Compound	Space group	System	measured	Theory	Remark	Result
monoclinic ordered Na$_{0.5}$Li$_{0.5}$MnO$_2$	#3	-1% uniaxial strain along [001]	-	PBEsol	-	effective mass of electrons 1.66 m_e
Al2PBr	-	sheet	-	HSE06@PBE	-	E$_{vac}$ − E$_{VBM}$ 5.15 eV
YInN2	Pm	-	-	PBEsol	-	effective mass of electrons 0.15 m_e
monoclinic As$_3$Sb	#6	-	-	PBEsol	-	⟨d⟩ from the As site to its 6 NNs 2.880 Å
KCo2Zn9	P6/mmm	-	-	LAK	-	electronic DOS in a window of about ±0.4 eV centered on the Fermi energy 0.502 states/eV per atom
α-silver(II) fluoride	-	-3% uniaxial strain along [100], other dimensions held	-	r2SCAN+D3(BJ)	-	electronic DOS in a window of about ±0.4 eV centered on the Fermi energy 0.544 states/eV per atom; energy relative to the unstrained structure 4.292 meV atom⁻¹; tension-positive uniaxial stress -2.750 GPa
BaSrZrSnO6	Pmmm	-	-	rigid-ion Morse (force field)	-	lowest zone-center optical phonon frequency (negative if imaginary) 64.12 cm^-1
monoclinic Sr$_2$SbVO$_6$	#6	+2% uniaxial strain along [100], other dimensions held	-	PBE	-	electronic DOS in a window of about ±0.2 eV centered on the Fermi energy 0.171 states/eV per atom; spin polarisation of the electronic states near the Fermi level 71.18 %; maximum site-projected spin moment 0.625 Bohr magnetons; energy relative to the unstrained structure 2.030 meV atom⁻¹; tension-positive uniaxial stress 2.251 GPa
monoclinic ordered Hf$_{0.5}$Ti$_{0.5}$O$_2$	#5	-1% biaxial strain in the (001) plane	-	PBEsol	-	volume per atom 12.5 Å³/atom
3C-SiC	F-43m	-2% biaxial strain in the (001) plane	unstrained SiC (F-43m): volume = 10.35 Å³/atom (diffraction)	GFN1-xTB (tight binding)	-	volume per atom 11.0 Å³/atom
orthorhombic AgCu$_3$Ni$_2$Sn$_2$ intermetallic	#25	-0.75% uniaxial strain along [100]	-	r2SCAN	-	longest Ag–neighbour distance in the first coordination sphere 2.828 Å; mean ε$_{trans}$ 0.329 %
rhombohedral potassium bismuth telluride (KBiTe$_2$)	#166	-	-	PBE	doubtful	m$_h$* (harmonic average over directions) 1.146 m_e
tetragonal barium strontium titanium oxide (Ba$_2$SrTi$_3$O$_9$)	#99	-0.8% biaxial strain in the (001) plane	-	PBE	-	relative change in the (001) interplanar spacing 1.422 %
RbCdBr3	P63mc	-	RbCdBr3 (NH4CdCl3 type, Pnma): density = 4.68 g/cm³	r2SCAN	-	unit-cell parameter a 7.619 Å; lattice constant c 6.740 Å; ρ$_{calc}$ 4.289 g/cm³; nearest-neighbor distance averaged over all atoms 2.989 Å
hexagonal SiS$_2$ (silicon disulfide)	#180	-	-	HSE06@PBE	-	computed minimum direct band gap 3.131 eV
orthorhombic AlSb (aluminum antimonide)	#71	-	-	PBE	-	electronic DOS in a window of about ±0.4 eV centered on the Fermi energy 0.335 states/eV per atom